Calculated properties

compound, symmetry, case, functional, remark, result, lab value
ScGe2GaTe5, "P3m1, no. 156", +2% (0001) biaxial strain, rVV10, -, unit-cell parameter a 4.260 angstrom; c 17.12 angstrom; mass per unit volume 5.541 g/cc; mean nearest-neighbour (NN) spacing 2.895 angstrom; shortest bond length from Sc to its first coordination sphere 2.929 angstrom; distance from scandium to the furthest atom in its first coordination sphere 3.006 angstrom, -
Ge4SiC3, Pmm2, -, GGA-PBE, -, unit-cell parameter a 3.397 angstrom; lattice constant b 3.464 angstrom; c 10.06 angstrom; mass per unit volume 4.975 g/cc; mean nearest-neighbour (NN) spacing 2.069 angstrom, -
Ba4Zr3SnO12, "P4/mmm, no. 123", -2% (001) biaxial strain, GGA-PBEsol, -, unit-cell parameter a 4.090 angstrom; c 16.80 angstrom; mass per unit volume 6.700 g/cc; mean nearest-neighbour (NN) spacing 2.223 angstrom; shortest bond length from Ba to its first coordination sphere 2.892 angstrom; distance from barium to the furthest atom in its first coordination sphere 2.951 angstrom, -
La2YLuO6, "P3m1, no. 156", +1% uniaxial strain parallel to [0001], GGA-PBE, -, unit-cell parameter a 3.790 angstrom; c 12.18 angstrom; mass per unit volume 6.991 g/cc; mean nearest-neighbour (NN) spacing 2.318 angstrom; shortest bond length from O to its first coordination sphere 2.190 angstrom; distance from oxygen to the furthest atom in its first coordination sphere 3.138 angstrom, -
Tl6ClBr5, "C2/m, no. 12", -, r2SCAN meta-GGA, -, unit-cell parameter a 11.25 angstrom; lattice constant b 7.944 angstrom; c 8.865 angstrom; mass per unit volume 7.340 g/cc; mean nearest-neighbour (NN) spacing 3.403 angstrom; interaxial angle β in the conventional cell 108.5 deg, -
Hf2N, P42/mnm, +1.5% biaxial strain in the (001) plane, GGA-PBEsol, -, unit-cell parameter a 5.367 angstrom; c 3.197 angstrom; mass per unit volume 13.38 g/cc; mean nearest-neighbour (NN) spacing 2.225 angstrom; shortest bond length from Hf to its first coordination sphere 2.225 angstrom; distance from hafnium to the furthest atom in its first coordination sphere 2.248 angstrom, -
Pt10HgPbSi2, "Pmmm, no. 47", -0.5% (100) biaxial strain, GGA-PBEsol, -, unit-cell parameter a 3.981 angstrom; lattice constant b 7.125 angstrom; c 7.870 angstrom; mass per unit volume 17.96 g/cc; mean nearest-neighbour (NN) spacing 2.539 angstrom; shortest bond length from Pt to its first coordination sphere 2.426 angstrom, -
FePSe3, "R-3, no. 148", -0.5% (0001) biaxial strain, PBE+D3(BJ), doubtful, unit-cell parameter a 6.129 angstrom; c 17.22 angstrom; mass per unit volume 5.758 g/cc; mean nearest-neighbour (NN) spacing 2.303 angstrom; shortest bond length from Fe to its first coordination sphere 2.379 angstrom; distance from iron to the furthest atom in its first coordination sphere 2.395 angstrom, -
KTl2Mn2F7, "I4/mmm, no. 139", -, PBE+U, -, unit-cell parameter a 4.278 angstrom; c 22.53 angstrom, -
NbVN2, "P3m1, no. 156", -1% (0001) biaxial strain, GGA-PBE, -, unit-cell parameter a 2.835 angstrom; c 11.14 angstrom; mass per unit volume 7.362 g/cc; mean nearest-neighbour (NN) spacing 2.126 angstrom; shortest bond length from Nb to its first coordination sphere 2.183 angstrom; distance from niobium to the furthest atom in its first coordination sphere 2.236 angstrom, -
PbCdSSe, "R3m, no. 160", +1% uniaxial strain parallel to [0001], GGA-PBEsol, -, unit-cell parameter a 4.058 angstrom; c 20.13 angstrom; mass per unit volume 7.471 g/cc; mean nearest-neighbour (NN) spacing 2.815 angstrom; shortest bond length from Se to its first coordination sphere 2.840 angstrom; distance from selenium to the furthest atom in its first coordination sphere 3.009 angstrom, -
CsFeMnO4, "Cm, no. 8", -, PBE+U, -, unit-cell parameter a 13.86 angstrom; lattice constant b 5.762 angstrom; c 9.284 angstrom; interaxial angle β in the conventional cell 131.4 deg, -
Y3Sc2In3N8, "Cm, no. 8", +2% (010) biaxial strain, r2SCAN meta-GGA, -, unit-cell parameter a 22.42 angstrom; lattice constant b 3.316 angstrom; c 5.852 angstrom; mass per unit volume 6.239 g/cc; mean nearest-neighbour (NN) spacing 2.342 angstrom; shortest bond length from In to its first coordination sphere 2.326 angstrom, -
Co2Ni2SiGe, Pm, -, GGA-PBEsol, -, unit-cell parameter a 4.945 angstrom; lattice constant b 3.709 angstrom; c 7.096 angstrom; mass per unit volume 8.574 g/cc; mean nearest-neighbour (NN) spacing 2.304 angstrom; interaxial angle β in the conventional cell 90.24 deg, -
Sr2CaCr6O12, P-6, -, PBE+U, -, unit-cell parameter a 9.399 angstrom; c 3.127 angstrom, -
Sr3ZrTi2O9, "P-3m1, no. 164", -, GGA-PBEsol, -, unit-cell parameter a 5.614 angstrom; c 6.898 angstrom; mass per unit volume 5.237 g/cc; mean nearest-neighbour (NN) spacing 2.118 angstrom; shortest bond length from Sr to its first coordination sphere 2.761 angstrom; distance from strontium to the furthest atom in its first coordination sphere 2.888 angstrom, -
GeSn2N4, "I-42d, no. 122", -, GGA-PBE, -, unit-cell parameter a 7.387 angstrom; c 7.109 angstrom; mass per unit volume 6.268 g/cc; mean nearest-neighbour (NN) spacing 1.931 angstrom; shortest bond length from Sn to its first coordination sphere 2.074 angstrom; distance from tin to the furthest atom in its first coordination sphere 2.082 angstrom, -
fcc Pt, -, at p = 8 GPa, r2SCAN meta-GGA, -, unit-cell parameter a 3.908 angstrom; mass per unit volume 21.71 g/cc; mean nearest-neighbour (NN) spacing 2.764 angstrom; shortest bond length from Pt to its first coordination sphere 2.764 angstrom; distance from platinum to the furthest atom in its first coordination sphere 2.764 angstrom; volumetric change -2.685 %, "Pt (cubic close-packed, Fm-3m) at ambient pressure: density 21.46 g/cm³; Pt (fcc, Fm-3m) at ambient pressure: a = 3.924 Å"
SnSi3O8, "Pmm2, no. 25", +2% uniaxial strain parallel to [001], GGA-PBE, -, unit-cell parameter a 6.174 angstrom; lattice constant b 6.182 angstrom; c 5.797 angstrom; mass per unit volume 4.968 g/cc; mean nearest-neighbour (NN) spacing 1.826 angstrom; shortest bond length from Si to its first coordination sphere 1.725 angstrom, -
Ba3BPO3, P63/mmc, +2% biaxial strain in the (0001) plane, GGA-PBEsol, -, unit-cell parameter a 5.578 angstrom; c 13.14 angstrom; mass per unit volume 4.706 g/cc; mean nearest-neighbour (NN) spacing 2.135 angstrom; shortest bond length from Ba to its first coordination sphere 2.701 angstrom; distance from barium to the furthest atom in its first coordination sphere 2.797 angstrom, "unstrained Ba3BPO3 (P63/mmc): a = 5.502, c = 13.506 Å (diffraction)"
WMoSe3Te, P3m1, -, rev-vdW-DF2, -, unit-cell parameter a 3.361 angstrom; c 13.29 angstrom; mass per unit volume 8.229 g/cc; mean nearest-neighbour (NN) spacing 2.579 angstrom, -
Ni2PAsS2, "P21, no. 4", -, GGA-PBE, -, unit-cell parameter a 5.629 angstrom; lattice constant b 5.632 angstrom; c 5.636 angstrom; mass per unit volume 5.342 g/cc; mean nearest-neighbour (NN) spacing 2.262 angstrom; interaxial angle β in the conventional cell 90.20 deg, -
RuCoSi2, "P21, no. 4", -1% (001) biaxial strain, GGA-PBEsol, -, unit-cell parameter a 4.515 angstrom; lattice constant b 4.515 angstrom; c 4.612 angstrom; mass per unit volume 7.638 g/cc; mean nearest-neighbour (NN) spacing 2.320 angstrom; shortest bond length from Co to its first coordination sphere 2.308 angstrom, -
TaNbN2, "Amm2, no. 38", +1% uniaxial strain parallel to [100], r2SCAN meta-GGA, -, unit-cell parameter a 5.668 angstrom; lattice constant b 2.956 angstrom; c 15.36 angstrom; mass per unit volume 11.69 g/cc; mean nearest-neighbour (NN) spacing 2.206 angstrom; shortest bond length from N to its first coordination sphere 2.195 angstrom, -